Calculated properties

Mg2La3Ga9 [C2/m] by optPBE-vdW => mean density of states in a window of roughly ±0.4 eV centred on E_F 0.387 states/eV per atom
1T-VSe2 [P-3m1], Sn substituting for Se, 1 in 18 by rVV10 => substitution energy 0.96 eV
K2MnCl4Br2 [I4/mmm], (101) surface, 5.7 Å film by HSE06 hybrid DFT => total magnetic moment per atom 0.33 Bohr magnetons per atom
1T-Li2NiO2, (0001) face, 14.8 Å thick film by r2SCAN meta-GGA => surface energy per unit area 0.51 J/m^2
orthorhombic HfTi2SiO8 [Imm2], (010) face, 9.7 Å thick film by SevenNet-0 (machine-learned potential) => surface energy per unit area 0.86 J/m^2
rhombohedral MgPd5 [R32] by GGA-PBEsol => mean density of states in a window of roughly ±0.4 eV centred on E_F 1.264 states/eV per atom
tetragonal Nb8Ni [I4/mmm], (100) face, 4.8 Å thick film by HSE06 hybrid DFT => calculated bandgap 0.00 eV
Pd5Zn2Si [Pbam], (100) surface, 10.7 Å film by r2SCAN meta-GGA => surface energy per unit area 1.44 J/m^2
orthorhombic Ba2CdAs2 [Ibam] by HSE06 hybrid DFT => volume per atom 32.8 Å^3/atom; vs experiment: Ba2CdAs2 (Cmc21): volume = 32.18 Å³/atom (150 K, diffraction)
orthorhombic CoCuAl2 [Cmme] by GGA-PBEsol => mean density of states in a window of roughly ±0.4 eV centred on E_F 0.163 states/eV per atom
monoclinic WPt4Cu3 [C2/m], neutral vacant Pt site, 32-atom supercell, elemental reference states by HSE06 hybrid DFT (remark: doubtful: it includes the strain energy of another functional's geometry) => defect formation enthalpy ΔH_f 2.57 eV
tetragonal Ba3CaMg4P4H4 [I4mm] by AM05 => CBM effective mass 0.36 mₑ
trigonal Cd9Al2Zn13O24 [P3], pair in the far arrangement by r²SCAN+rVV10 (remark: doubtful: the reference from which the result counts may be unsound) => pair binding energy (negative = bound) 1.179 eV
trigonal MgScIr2Ga2 [P-3m1], (11-20) face, 6.5 Å thick film by HSE12 (remark: doubtful: it includes the strain energy of another functional's geometry) => surface energy per unit area 1.77 J/m^2
monoclinic Hf2Nb3TiC6 [C2/m], (110) face, 9.0 Å thick film by GGA-PBEsol => surface energy per unit area 2.68 J/m^2
monoclinic Ti3V2N4 [C2/m], (001) face, 6.2 Å thick film by GGA-PBEsol => calculated bandgap 0.00 eV
hexagonal CsScS2 [P63/mmc], (11-20) face, 7.7 Å thick film by HISS => valence band maximum below the vacuum level 5.03 eV
La2Cu3PtGe4 [P-4m2], neutral Ge vacancy (site 1 of 3), 30-atom cell, from the pure elements by r2SCAN meta-GGA => defect formation enthalpy ΔH_f 1.07 eV
tetragonal SrMgPd2Ga [I-4m2], Al replacing Ga, 1/5 substitution by PET-OMat-S (machine-learned potential) => substitution energy -0.10 eV
tetragonal CsKPdH2 [I4mm], (110) face, 12.0 Å thick film by TPSS (remark: doubtful: it includes the strain energy of another functional's geometry) => surface energy per unit area 0.13 J/m^2
orthorhombic Au8Ag3In2 [Cmmm], neutral Ag antisite on the In site, 26-atom simulation cell by GGA-PBEsol => mean density of states in a window of roughly ±0.4 eV centred on E_F 0.295 states/eV per atom
orthorhombic HPN2 [P212121], (100) face, 7.0 Å thick film by HSE06 hybrid DFT (remark: doubtful: it includes the strain energy of another functional's geometry) => surface energy per unit area 2.13 J/m^2
monoclinic Zr2Ti3Ni2 [C2/m] by HSE06 hybrid DFT (remark: doubtful: it includes the strain energy of another functional's geometry) => ΔH_f -0.20 eV atom⁻¹
tetragonal Ga2Al3N4P [I-4m2] by GGA-PBEsol => c33 194.7 GPa, c44 115.2 GPa, ν_VRH 0.276, empirical-model Hv 12.97 GPa
tetragonal TaNb2O6 [P42/mnm] by GGA-PBEsol => c33 384.6 GPa, c44 95.03 GPa, ν_VRH 0.316
rhombohedral Ca2LaAg2Ge2 [R-3m], (11-20) face, 11.4 Å thick film by GGA-PBEsol => mean density of states in a window of roughly ±0.2 eV centred on E_F 0.497 states/eV per atom
trigonal SrAg2Te2 [P-3m1], (11-20) face, 11.6 Å thick film by HSE06 hybrid DFT => electron affinity χ 2.90 eV
trigonal SnPd15Te16 [P-3m1] by rev-vdW-DF2 => mean density of states in a window of roughly ±0.4 eV centred on E_F 0.535 states/eV per atom
NaRhSe2 [R-3m], (11-20) surface, 9.4 Å film by r2SCAN meta-GGA => electron affinity χ 4.37 eV
Hf5Fe4Zn [P4/mmm], (110) surface, 8.8 Å film by SG4 (remark: doubtful: it includes the strain energy of another functional's geometry) => surface energy per unit area 2.33 J/m^2
monoclinic In2GaP2As [Cm], (010) face, 4.1 Å thick film by HSE03 => calculated bandgap 2.25 eV
SrO2, (100) film, about 10 Å thick, with Se for the outermost O by HSE06 hybrid DFT => calculated bandgap 2.66 eV